At the DFT (PBEsol) level, NiAs-type ScTe (P63/mmc) (-1.5% uniaxial strain along [11-20]) shows a volume of 24.4 Å³/atom. According to r2SCAN meta-GGA, Zn3HfTi2N6 (C2/m) has a volume of 10.3 Å³/atom. At the SCAN level, tungsten boride (WB4) (P63/mmc) shows a volume of 8.2 Å³/atom. According to SevenNet-0 (machine-learned potential), ordered Ta0.5Nb0.5W (P2/m) has a volume of 17.1 Å³/atom. At the HSE06 hybrid DFT level, PbClBr (P4/nmm) shows a volume of 31.1 Å³/atom. According to DFT (PBEsol), MgAgBi (P4/nmm) has a volume of 23.1 Å³/atom. According to DFT (PBEsol), nickel germanide (Ni2Ge) (P63/mmc) (+1% biaxial strain in the (11-20) plane) has a volume of 11.5 Å³/atom. According to PET-OMat-S (machine-learned potential), cubic Cs2NaAlF6 (+1% biaxial strain in the (001) plane) has a volume of 16.8 Å³/atom. In experiments on unstrained Cs2NaAlF6 (R-3m), the volume is 16.46 Å³/atom (diffraction).